PBEsol run on stannite copper cadmium tin selenide (I4̄2m, no. 121) finished: lattice constant a = 5.804 Å, lattice constant c = 11.40 Å, density = 5.831 g/cm³, mean distance to the nearest neighbour = 2.448 Å, shortest distance from Cu to its first shell of neighbours = 2.392 Å, longest distance from Cu to its first shell of neighbours = 2.392 Å; vs observed: a = 5.831, c = 11.394 Å (stannite, 300 K), density = 5.76 g/cm³ (tetragonal, experimental)
r²SCAN run on PtCuAl₄ (Cmmm, no. 65), under 9 GPa finished: lattice constant a = 5.628 Å, lattice constant b = 8.179 Å, lattice constant c = 4.083 Å, density = 6.477 g/cm³, mean distance to the nearest neighbour = 2.466 Å, shortest distance from Pt to its first shell of neighbours = 2.482 Å
PBE run on CsRbI8 (Pc), +2% biaxial strain in the (001) plane finished: lattice constant a = 10.94 Å, lattice constant b = 9.317 Å, lattice constant c = 11.31 Å, density = 3.832 g/cm³, mean distance to the nearest neighbour = 3.105 Å, shortest distance from I to its first shell of neighbours = 2.835 Å
PBE+D3(BJ) run on AlBN2 (P-3m1) finished: lattice constant a = 2.868 Å, density = 2.232 g/cm³, mean distance to the nearest neighbour = 1.656 Å, shortest distance from Al to its first shell of neighbours = 1.656 Å, longest distance from Al to its first shell of neighbours = 1.656 Å
PBEsol run on CdZn₃O₄ (Pm, no. 6) finished: lattice constant a = 5.356 Å, lattice constant b = 3.292 Å, lattice constant c = 5.787 Å, density = 6.064 g/cm³, mean distance to the nearest neighbour = 1.987 Å, β of the conventional cell = 90.46 °
PBE+U run on CuFeSe₂O₈ (C2/m, no. 12) finished: lattice constant a = 8.271 Å, lattice constant b = 5.602 Å, lattice constant c = 6.797 Å, β of the conventional cell = 92.60 °
PBE run on HfZr₃O₈ (C222, no. 21), ε_biax = +2.25% in the (001) plane finished: lattice constant a = 5.825 Å, lattice constant b = 10.97 Å, lattice constant c = 5.536 Å, density = 5.445 g/cm³, mean distance to the nearest neighbour = 2.084 Å, shortest distance from Hf to its first shell of neighbours = 2.080 Å
PBEsol run on D019 Ti3Ga (P63/mmc), -0.75% biaxial strain in the (0001) plane finished: lattice constant a = 5.578 Å, lattice constant c = 4.615 Å, density = 5.698 g/cm³, mean distance to the nearest neighbour = 2.744 Å, shortest distance from Ga to its first shell of neighbours = 2.789 Å, longest distance from Ga to its first shell of neighbours = 2.794 Å; vs observed: unstrained Ti3Ga (P63/mmc): a = 5.742, c = 4.635 Å (diffraction)
PBE+D3(BJ) run on In₄Te₂SeS (P3m1, no. 156), ε_biax = -1% in the (0001) plane finished: lattice constant a = 4.107 Å, lattice constant c = 17.07 Å, density = 5.496 g/cm³, mean distance to the nearest neighbour = 2.714 Å, shortest distance from Se to its first shell of neighbours = 2.679 Å, longest distance from Se to its first shell of neighbours = 2.679 Å
PBEsol run on BaMnSb₂ (I4/mmm, no. 139), under 2 GPa finished: lattice constant a = 4.330 Å, lattice constant c = 23.60 Å, density = 6.542 g/cm³, mean distance to the nearest neighbour = 2.964 Å, shortest distance from Sb to its first shell of neighbours = 2.665 Å, longest distance from Sb to its first shell of neighbours = 3.062 Å; vs observed: BaMnSb2 (I4/mmm) at ambient pressure: a = 4.53, c = 24.34 Å (diffraction)
PBEsol run on CsCl-type AlRu, uniaxial strain ∥ [111]: -3% finished: lattice constant a = 2.961 Å, density = 8.197 g/cm³, mean distance to the nearest neighbour = 2.500 Å, shortest distance from Ru to its first shell of neighbours = 2.500 Å, longest distance from Ru to its first shell of neighbours = 2.585 Å, mean transverse strain = 0.718 %; vs observed: unstrained AlRu (Pm-3m): a = 2.992 Å (diffraction); unstrained AlRu (CsCl type (B2), Pm-3m): density = 7.87 g/cm³ (theoretical density)
PBEsol run on Y₃Ru (Pnma, no. 62), ε_biax = -3% in the (001) plane finished: lattice constant a = 7.012 Å, lattice constant b = 8.798 Å, lattice constant c = 6.438 Å, density = 6.151 g/cm³, mean distance to the nearest neighbour = 2.709 Å, shortest distance from Y to its first shell of neighbours = 2.650 Å; vs observed: Y3Ru (Pnma): a = 7.325, b = 9.256, c = 6.337 Å (single crystal, single-crystal X-ray diffraction, on the paper's own axes)
PBEsol run on MgZn₂O₃ (Cmc2₁, no. 36) finished: lattice constant a = 3.262 Å, lattice constant b = 16.84 Å, lattice constant c = 5.182 Å, density = 4.740 g/cm³, mean distance to the nearest neighbour = 1.969 Å, shortest distance from Zn to its first shell of neighbours = 1.972 Å
PBE run on B₂NP (P3m1, no. 156), ε_biax = +1% in the (112̄0) plane finished: lattice constant a = 2.916 Å, lattice constant c = 4.920 Å, density = 3.072 g/cm³, mean distance to the nearest neighbour = 1.706 Å, shortest distance from P to its first shell of neighbours = 1.858 Å, longest distance from P to its first shell of neighbours = 2.001 Å
PBE+U run on Mg2GeCrO5 (P4/nmm) finished: lattice constant a = 6.630 Å, lattice constant c = 4.854 Å
PBEsol run on MgZnO₂ (P6̄m2, no. 187), uniaxial strain ∥ [0001]: +0.8% finished: lattice constant a = 3.467 Å, lattice constant c = 4.315 Å, density = 4.498 g/cm³, mean distance to the nearest neighbour = 2.002 Å, shortest distance from O to its first shell of neighbours = 2.002 Å, longest distance from O to its first shell of neighbours = 2.158 Å
r²SCAN run on GaAl4P5 (Imm2) finished: lattice constant a = 3.872 Å, lattice constant b = 19.35 Å, lattice constant c = 5.472 Å, density = 2.693 g/cm³, mean distance to the nearest neighbour = 2.369 Å, shortest distance from Ga to its first shell of neighbours = 2.368 Å
PBE run on Zn3O2S (Imm2), at 12 GPa finished: lattice constant a = 3.394 Å, lattice constant b = 10.18 Å, lattice constant c = 4.593 Å, density = 5.445 g/cm³, mean distance to the nearest neighbour = 2.001 Å, shortest distance from Zn to its first shell of neighbours = 1.950 Å
PBE run on germanium-III, uniaxial strain ∥ [110]: -0.75% finished: lattice constant a = 6.003 Å, lattice constant c = 7.176 Å, density = 5.598 g/cm³, mean distance to the nearest neighbour = 2.519 Å, shortest distance from Ge to its first shell of neighbours = 2.518 Å, longest distance from Ge to its first shell of neighbours = 2.550 Å; vs observed: Ge (γ, tP12, P43212): density = 5880 kg/m³ (metastable, decompressed from high pressure); unstrained Ge (γ-Ge, tetragonal, P43212): a = 5.93, c = 6.98 Å (decompressed from β-Ge)
PBE run on Cd3AsBi (Cmme) finished: lattice constant a = 8.262 Å, lattice constant b = 10.35 Å, lattice constant c = 6.982 Å, density = 6.912 g/cm³, mean distance to the nearest neighbour = 2.830 Å
PBEsol run on ZrTaTi₂Si₄ (Cmmm, no. 65), ε_biax = -2.25% in the (001) plane finished: lattice constant a = 7.181 Å, lattice constant b = 8.730 Å, lattice constant c = 3.851 Å, density = 6.607 g/cm³, mean distance to the nearest neighbour = 2.624 Å, shortest distance from Ta to its first shell of neighbours = 2.596 Å
PBEsol run on MoAg (Cmmm, no. 65), ε_biax = +2.4% in the (010) plane finished: lattice constant a = 3.785 Å, lattice constant b = 3.627 Å, lattice constant c = 4.622 Å, density = 10.66 g/cm³, mean distance to the nearest neighbour = 2.621 Å, shortest distance from Ag to its first shell of neighbours = 2.621 Å
PBE run on KYAl2Sb2 (Pmm2), at 3 GPa finished: lattice constant a = 3.967 Å, lattice constant b = 4.299 Å, density = 4.389 g/cm³, mean distance to the nearest neighbour = 2.858 Å, mean distance from the Al site to its first shell of neighbours = 2.644 Å
PBEsol run on TaNbSb₂O₁₀ (Pm, no. 6), ε_biax = +0.75% in the (100) plane finished: lattice constant a = 3.845 Å, lattice constant b = 3.856 Å, lattice constant c = 13.13 Å, density = 5.780 g/cm³, mean distance to the nearest neighbour = 1.927 Å, shortest distance from O to its first shell of neighbours = 1.856 Å
rev-vdW-DF2 run on WTaSe₂Te₂ (P3m1, no. 156), under 8 GPa finished: lattice constant a = 3.388 Å, lattice constant c = 12.63 Å, density = 10.29 g/cm³, mean distance to the nearest neighbour = 2.609 Å, shortest distance from Se to its first shell of neighbours = 2.536 Å, longest distance from Se to its first shell of neighbours = 2.561 Å
PBE+D3(BJ) run on zirconium pentatelluride (Cmcm, no. 63) finished: lattice constant a = 3.973 Å, lattice constant b = 14.31 Å, lattice constant c = 13.56 Å, density = 6.285 g/cm³, mean distance to the nearest neighbour = 2.896 Å, shortest distance from Te to its first shell of neighbours = 2.796 Å; vs observed: a = 3.987, b = 14.53, c = 13.724 Å (on the paper's own axes), density = 6.102 g/cm³ (X-ray lattice constants)
PBE run on MnRh₆Co (P6̄m2, no. 187), uniaxial strain ∥ [11̄00]: -2.4% finished: lattice constant a = 5.316 Å, lattice constant c = 4.329 Å, density = 11.28 g/cm³, mean distance to the nearest neighbour = 2.638 Å, shortest distance from Mn to its first shell of neighbours = 2.651 Å, longest distance from Mn to its first shell of neighbours = 2.723 Å
rVV10 run on Sc₂Ge₂Se₂S₃ (P3m1, no. 156), ε_biax = -0.5% in the (0001) plane finished: lattice constant a = 3.855 Å, lattice constant c = 15.68 Å, density = 4.027 g/cm³, mean distance to the nearest neighbour = 2.673 Å, shortest distance from Ge to its first shell of neighbours = 2.735 Å, longest distance from Ge to its first shell of neighbours = 2.830 Å
r²SCAN run on CdIn₂GeO₆ (P6̄m2, no. 187), under 10 GPa finished: lattice constant a = 3.454 Å, lattice constant c = 11.90 Å, density = 6.896 g/cm³, mean distance to the nearest neighbour = 1.964 Å, shortest distance from Cd to its first shell of neighbours = 1.994 Å, longest distance from Cd to its first shell of neighbours = 1.994 Å
PBE run on ZnGeN2 (P3m1) finished: lattice constant a = 3.214 Å, lattice constant c = 5.358 Å, density = 5.751 g/cm³, mean distance to the nearest neighbour = 1.893 Å, shortest distance from Zn to its first shell of neighbours = 1.987 Å, longest distance from Zn to its first shell of neighbours = 2.116 Å
PBEsol run on CrAl₂B₂ (Imm2, no. 44) finished: lattice constant a = 3.053 Å, lattice constant b = 7.290 Å, lattice constant c = 5.132 Å, density = 3.709 g/cm³, mean distance to the nearest neighbour = 1.963 Å
PBEsol run on HgZnSe₂ (P3m1, no. 156), uniaxial strain ∥ [11̄00]: +1.2% finished: lattice constant a = 4.174 Å, lattice constant c = 20.55 Å, density = 6.874 g/cm³, mean distance to the nearest neighbour = 2.510 Å, shortest distance from Zn to its first shell of neighbours = 2.430 Å, longest distance from Zn to its first shell of neighbours = 2.517 Å